{"compound": "Ca3Ni8Al4", "space_group": "P63mc", "method": "PBE", "mean atomic volume [Å³/atom]": 15}
{"compound": "SnHgCo₆", "space_group": "R3̄m, #166", "method": "PBEsol", "mean atomic volume [Å³/atom]": 13}
{"compound": "cubic TaBiBa₂O₆", "method": "AM05", "mean atomic volume [Å³/atom]": 16}
{"compound": "Hf₂BiKO₆", "space_group": "Pmm2, #25", "system": "at 7.5 GPa", "method": "PET-OMAD-S+D3(BJ) (machine-learned potential)", "mean atomic volume [Å³/atom]": 13}
{"compound": "PtLi₃", "space_group": "Fm3̄m, #225", "method": "PBEsol", "remark": "doubtful", "mean atomic volume [Å³/atom]": 14}
{"compound": "GeSi₄C₅", "space_group": "Cm, #8", "system": "+4.5% biaxial strain in the (100) plane", "method": "PET-OMat-S (machine-learned potential)", "mean atomic volume [Å³/atom]": 12}
{"compound": "Zr8CN7", "space_group": "C2/m", "method": "PET-MAD-S 1.6 (machine-learned potential)", "mean atomic volume [Å³/atom]": 12}
{"compound": "TiSnBa₂O₆", "space_group": "Amm2, #38", "method": "PBE", "mean atomic volume [Å³/atom]": 14}
{"compound": "TiZrO4", "space_group": "Cmmm", "method": "LDA", "mean atomic volume [Å³/atom]": 11}
{"compound": "ZnMgO₂", "space_group": "P4̄m2, #115", "system": "+1% biaxial strain in the (001) plane", "method": "rigid-ion Morse (force field)", "mean atomic volume [Å³/atom]": 12}
{"compound": "Rh₂Th", "space_group": "P6₃/mmc, #194", "system": "at 3 GPa", "method": "r²SCAN", "mean atomic volume [Å³/atom]": 19, "observed": "Rh2Th (P63/mmc) at ambient pressure: volume 18.09 Å³/atom (diffraction)"}
{"compound": "marcasite-type OsAs₂", "method": "PET-MAD-S 1.6 (machine-learned potential)", "mean atomic volume [Å³/atom]": 17, "observed": "volume 16.66 Å³/atom (298 K, diffraction)"}
{"compound": "InAl₂N₃", "space_group": "P3̄m1, #164", "method": "MACE-MPA-0 (machine-learned potential)", "mean atomic volume [Å³/atom]": 10}
{"compound": "FeCo3", "space_group": "P4/mmm", "method": "PBE", "mean atomic volume [Å³/atom]": 11}
{"compound": "In₄PAs₂Sb", "space_group": "Pmm2, #25", "method": "LDA", "mean atomic volume [Å³/atom]": 28}
{"compound": "ReSnS₄", "space_group": "P6̄m2, #187", "method": "r2SCAN+rVV10", "mean atomic volume [Å³/atom]": 20}
{"compound": "CrNbP₈", "space_group": "C2, #5", "method": "PET-OMat-S (machine-learned potential)", "mean atomic volume [Å³/atom]": 16}
{"compound": "Ta₂CN", "space_group": "Imm2, #44", "system": "Imm2 order with 62% unlike pairs", "method": "r²SCAN", "mean atomic volume [Å³/atom]": 11}
{"compound": "MgMnF4", "space_group": "Cmmm", "system": "+1% uniaxial strain along [010]", "method": "PET-OMat-S (machine-learned potential)", "mean atomic volume [Å³/atom]": 13}
{"compound": "HfVSSe₃", "space_group": "P3m1, #156", "system": "+2% uniaxial strain along [11-20]", "method": "PBE+D3(BJ)", "mean atomic volume [Å³/atom]": 21}
{"compound": "Cu₂STe", "space_group": "P3m1, #156", "method": "PET-OMAD-S (machine-learned potential)", "mean atomic volume [Å³/atom]": 20}
{"compound": "bismuth-V", "method": "PBE+D4", "mean atomic volume [Å³/atom]": 30, "observed": "Bi (R-3m): volume 34.99 Å³/atom (4 K, diffraction)"}
{"compound": "Sb₃N₅", "space_group": "Imm2, #44", "method": "PBE", "mean atomic volume [Å³/atom]": 14}
{"compound": "In5P4Sb", "space_group": "R3m", "system": "+1% biaxial strain in the (11-20) plane", "method": "PBEsol", "mean atomic volume [Å³/atom]": 27}
{"compound": "rutile stannic oxide", "system": "+2% uniaxial strain along [001]", "method": "SevenNet-l3i5+D3(BJ) (machine-learned potential)", "mean atomic volume [Å³/atom]": 12, "observed": "unstrained SnO2 (P42/mnm): volume 11.92 Å³/atom (diffraction)"}
{"compound": "Sn₃Ge₃N₈", "space_group": "R3̄m, #166", "method": "PBEsol", "mean atomic volume [Å³/atom]": 12}
{"compound": "calcite-type cadmium carbonate", "system": "-2.4% biaxial strain in the (10-10) plane", "method": "PBE", "mean atomic volume [Å³/atom]": 12, "observed": "unstrained CdCO3 (R-3c): volume 11.39 Å³/atom (diffraction)"}
{"compound": "BaPI", "space_group": "Cc, #9", "system": "+1.6% biaxial strain in the (010) plane", "method": "PBE", "mean atomic volume [Å³/atom]": 37}
{"compound": "Nb₂AsP", "space_group": "Pc, #7", "system": "-1.5% biaxial strain in the (001) plane", "method": "PBE", "mean atomic volume [Å³/atom]": 17}
{"compound": "LaSrBi", "space_group": "Imm2", "method": "PBEsol", "mean atomic volume [Å³/atom]": 35}
{"compound": "CuEuSrO₄", "space_group": "I4mm, #107", "method": "LDA", "mean atomic volume [Å³/atom]": 12}
{"compound": "SnLiMg", "space_group": "F4̄3m, #216", "method": "SCAN", "mean atomic volume [Å³/atom]": 22}